Calculated properties

Compound  Symmetry  measured  Functional  Volume [Å³/atom]
sodium silver bromide (Na2AgBr3)  P4/nmm  -  optB86b-vdW  25
strontium nickel tantalum oxide (Sr2NiTaO6)  R-3  -  r²SCAN+U  12
cesium copper chloride (Cs10Cu9Cl20)  P-1  -  DFT (r2SCAN)  34
potassium iron oxide (K2FeO4)  P-3m1  -  r²SCAN+U  17
intermetallic RhAuBi4  Cm  -  DFT (r2SCAN)  26
protactinium beryllium germanide (PaBeGe)  I41md  -  DFT (r2SCAN)  18
PtSiSb  P213  PtSiSb (Pbca): volume = 18.99 Å³/atom (diffraction)  DFT (PBE)  20
intermetallic Sc3CoNi2Bi3  Imm2  -  DFT (r2SCAN)  20
LiAsO3  Fddd  LiAsO3 (R-3): volume = 9.48 Å³/atom (diffraction)  r²SCANh  9
manganese hydride (MnH2)  P-3m1  -  r²SCAN+rVV10  8
intermetallic Ni15Al4Sn  P4/mmm  -  DFT (r2SCAN)  11
palladium gallium sulfide (PdGa2S4)  Imma  -  r²SCAN+rVV10  19